DFT results

Compound, Space group, Case, Method, Remark, Result, experiment
calcium titanium ruthenium oxide (Ca2TiRuO6), "Fm-3m, #225", -, SevenNet-0 (machine-learned potential), without LO-TO splitting, highest optical phonon frequency at Γ 824 cm^-1, -
platinum ruthenium nickel silicide (PtRu2NiSi4), "Pm, #6", -, PET-OMat-S (machine-learned potential), -, cell volume per atom 13.7 Å³/atom, -
hafnium osmium silicide (HfOsSi), "P-62m, #189", +2.4% uniaxial strain along [11-20], PET-OMAD-S (machine-learned potential), -, E_strained − E_unstrained 7.229 meV per atom; uniaxial stress (tension positive) 6.341 GPa, -
Mg2Zn4S5Se, P3m1, -, DFT (PBE), -, calculated min. direct gap 1.772 eV, -
silver copper chloride (AgCuCl2), "R3m, #160", -, DFT (PBE), -, conduction-band effective mass 0.20 m_e, -
scandium nitride (ScN), "Fm-3m, #225", on the lattice of TiN, DFT (PBE), without LO-TO splitting, highest optical phonon frequency at Γ 449 cm^-1, "ScN (Fm-3m): highest zone-centre phonon = 340.7 cm⁻¹ (film, spectroscopic ellipsometry)"
calcium zirconium oxide (CaZrO3), "P3m1, #156", -2% biaxial strain in the (0001) plane, DFT-LDA, without LO-TO splitting, highest optical phonon frequency at Γ 626 cm^-1, -
Ge2SbInTe5, "P3m1, #156", +1.2% biaxial strain in the (0001) plane, r²SCAN+rVV10, -, unit-cell edge length a 4.289 angstrom; c 33.60 angstrom; mass density 6.327 g/cm³; mean nearest-neighbour distance 2.925 angstrom; d_min(Sb–first shell) 2.980 angstrom; maximum first-shell bond length around antimony 3.231 angstrom, "unstrained Ge2SbInTe5 (trigonal, P-3m1): density = 6.4356 g/cm³ (X-ray density from lattice parameters)"
W2MoGe2Si4, Cm, -, DFT (PBE), -, average DOS within approximately ±0.2 eV of the Fermi level 0.132 states/eV per atom, -
CuAu3 intermetallic, "Pm-3m, #221", -, PET-OMat-S (machine-learned potential), -, compression modulus 138 GPa, -
Fe2CoPt5Ni2 intermetallic, "P4mm, #99", +0.5% biaxial strain in the (100) plane, DFT (PBE), -, average DOS within approximately ±0.2 eV of the Fermi level 1.085 states/eV per atom; spin polarization near EF -50.69 %; largest atomic spin magnetic moment 2.976 Bohr magnetons; E_strained − E_unstrained 0.820 meV per atom; ⟨σ∥⟩ (tension positive) 1.976 GPa, -
Si2GeN4, P1, "+1% uniaxial strain along [010], other dimensions held", HSE06@PBE, -, calculated min. direct gap 5.205 eV, -
Hf3SSe5, R3, -1% biaxial strain in the (0001) plane, HSE06@PBE, -, calculated band gap 1.20 eV, -
Zn2SeTe, "P3m1, #156", -, DFT (PBE), -, ΔEf -0.55 eV per atom, -
calcium ruthenium iron oxide (Ca3RuFeO6), "R-3c, #167", -, r2SCAN meta-GGA, -, largest atomic spin magnetic moment 3.810 Bohr magnetons, -
Ga4TeSeS2, "P3m1, #156", -, DFT-LDA, -, ΔEf -0.56 eV per atom, -